Computed values

[r2SCAN+rVV10] BPSe2S2 (P-4): Young's modulus = 68 GPa
[r²SCAN] (1C + 3O + 2H)/Si(001) in geometry 781414: energy from the start = -0.82 eV
[r²SCAN] YAP (yttrium monoaluminate): volume = 10 Å³ per atom [observed: YAlO3 (P63/mmc): volume 12.34 Å³/atom (diffraction)]
[RPBE] (111) Cd1 Pt1 Sb1 surface (F-43m): adsorption energy of H by RPBE = -0.05 eV, adsorption energy of CO by RPBE = -0.61 eV, adsorption energy of H less that of CO by RPBE = 0.56 eV
[DD-r2SCANH with spin-orbit coupling] O2 Rb1 Sc1 (P6_3/mmc): calculated band gap = 6.3 eV
[r2SCAN+rVV10] H4 I4 K3 N1 (I-43m): calculated band gap = 4.0 eV
[the study of doping limits (r2SCAN+rVV10, against HSE06's band edges)] Rb2SnI2Cl2 (I4/mmm): n-type doping limit below the conduction-band bottom = 1.31 eV, p-type doping limit above the valence-band top = -0.13 eV
[r2SCAN+rVV10] C1 La1 O1 (C2/m): net moment = 0.0 μB per atom